We ran PET-OMAD-S (machine-learned potential) on the lead cadmium tin telluride Pb3CdSnTe5 [#160] and found that its B_0 is 42 GPa.

When Ga3PAs2 [#139] is calculated with MACE-MPA-0 (machine-learned potential), the V/N is 18 Å³/atom.

We ran DFT-PBEsol on BaAuGa2Al [I-4m2] and found that its average DOS within approximately ±0.2 eV of the Fermi level is 0.445 states/eV per atom, its polycrystalline shear modulus in the Voigt-Reuss-Hill approximation is 29.36 GPa, its VRH Young's modulus is 76.49 GPa, its elastic stiffness constant C11 is 112.7 GPa, its elastic stiffness constant C12 is 23.63 GPa and its elastic stiffness constant C13 is 53.20 GPa.

When the calcium indium titanium oxide CaIn2TiO6 [#146] is calculated with DFT-PBEsol, the minimum optical phonon frequency ω_min at the Γ point (imaginary modes negative) is 123.5 1/cm, the one-third of the trace of the high-frequency dielectric tensor is 5.062, the long-wavelength refractive index n_∞ averaged over polarisation directions is 2.250 and the birefringence (n_e − n_o) is -0.089.

When Ga4AlBN6 [#146] (P = 8 GPa) is calculated with DFT (r2SCAN), the minimum optical phonon frequency ω_min at the Γ point (imaginary modes negative) is 166.9 1/cm.

When the zirconium niobium arsenide ZrNbAs [#139] (-0.8% (001) biaxial strain) is calculated with TM, the V/N is 18 Å³/atom.

When the iron copper nitride FeCuN [#129] (P = 4 GPa) is calculated with DFT (r2SCAN), the a-axis length is 2.813 Å, the lattice constant c is 7.649 Å, the ρ is 7.321 g cm⁻³, the mean nearest-neighbor separation is 1.974 Å, the minimum distance from Fe to its nearest neighbors is 1.989 Å and the maximum first-shell Fe–neighbour separation r_max is 2.192 Å.

When WPdSi2 [P4/mmm] is calculated with SG4, the V/N is 14 Å³/atom.

When CuAu2In intermetallic [#123] is calculated with hybrid DFT (HSE06), the average DOS within approximately ±0.2 eV of the Fermi level is 0.231 states/eV per atom and the Fermi velocity averaged over the Fermi surface is 14.22 10⁵ m/s.

When Ba4ZnCd intermetallic [#65] is calculated with DFT (r2SCAN), the minimum optical phonon frequency ω_min at the Γ point (imaginary modes negative) is 41.60 1/cm.

We ran DFT-PBEsol on Na4OCl2 [#139] and found that its polycrystalline shear modulus in the Voigt-Reuss-Hill approximation is 16.96 GPa, its VRH Young's modulus is 42.71 GPa, its elastic stiffness constant C11 is 61.62 GPa, its elastic stiffness constant C12 is 9.54 GPa and its elastic stiffness constant C13 is 15.87 GPa.

When Mg3CdO4 [P-6m2] is calculated with DFT-PBEsol, the m_e* is 0.28 m_e.

When ZrScAu2 [P4mm] is calculated with DFT-PBEsol, the average DOS within approximately ±0.4 eV of the Fermi level is 0.916 states/eV per atom and the ω_max(Γ) of the simulation cell is 238.9 1/cm.

When Pd2InAl intermetallic [#123] is calculated with r²SCAN-L, the V/N is 16 Å³/atom.

We ran PET-OMAD-S (machine-learned potential) on Ga3P3Te4Se2 [#2] (remark: without LO-TO splitting) and found that its maximum zone-center phonon frequency (no LO-TO splitting) is 234 1/cm.

We ran PET-OMAD-S (machine-learned potential) on the magnesium selenide MgSe [#160] and found that its polycrystalline shear modulus in the Voigt-Reuss-Hill approximation is 10.51 GPa, its VRH Young's modulus is 29.30 GPa, its elastic stiffness constant C11 is 61.54 GPa, its elastic stiffness constant C12 is 42.74 GPa, its elastic stiffness constant C13 is 34.29 GPa and its elastic stiffness constant C33 is 67.85 GPa.

We ran DFT (LDA) on the barium palladium silicide BaPdSi2 [#166] and found that its ΔH_f is -0.7 eV/atom.

We ran hybrid DFT (HSE06) on Pb2SnSeTe2 [#5] and found that its V/N is 32 Å³/atom.

When Hg7Se5Te2 [#160] is calculated with DFT-PBEsol, the V/N is 30 Å³/atom.

We ran PET-OMAD-S (machine-learned potential) on AgIn5 intermetallic [#123] and found that its ΔH_f is 0.0 eV/atom.

We ran SOGGA on CuAlHf2O6 [R3] (at 8 GPa) and found that its V/N is 10 Å³/atom.

When the scandium nitride Sc2N [#186] is calculated with DFT-PBEsol (remark: without LO-TO splitting), the maximum zone-center phonon frequency (no LO-TO splitting) is 473 1/cm.

When InB3P2Sb2 [#115] is calculated with r²SCAN+SOC, the ΔH_f is 0.2 eV/atom.

When RuIn3 [P42/mnm] (+2% biaxial strain in the (110) plane) is calculated with DFT (r2SCAN), the V/N is 23 Å³/atom.

When BeZn2SeTeS [#8] is calculated with PET-OMat-S (machine-learned potential), the B_0 is 58 GPa.

When the sodium thallium barium bromide NaTlBa2Br6 [#146] is calculated with PET-OMat-S (machine-learned potential), the B_0 is 15 GPa.

When Zr2MnZn3 intermetallic [#166] is calculated with MACE-MPA-0 (machine-learned potential), the B_0 is 93 GPa.

When BaCdAu2Zn intermetallic [#22] is calculated with hybrid DFT (HSE06), the computed E_g is 0.0 eV.

When YZnAsO [#129] is calculated with DFT (r2SCAN), the ρ is 5.907 g cm⁻³, the mean nearest-neighbor separation is 2.394 Å, the a-axis length is 3.940 Å, the lattice constant c is 8.881 Å and the mean bond length between the As site and its 4 nearest neighbours is 2.540 Å. Experiment gives it a = 3.942, c = 8.84 Å (single crystal, single-crystal X-ray diffraction).

We ran TASK on ZnCdN4F4 [#12] and found that its m_e* is 3.23 m_e.

We ran BEEF-vdW on Ruddlesden-Popper Sr3Fe2O6 [I4/mmm] (remark: not the ground state) and found that its total magnetic moment per atom is 0.8 μB/atom.

When In4Bi3Sb [P-43m] is calculated with HISS, the computed E_g is 0.0 eV.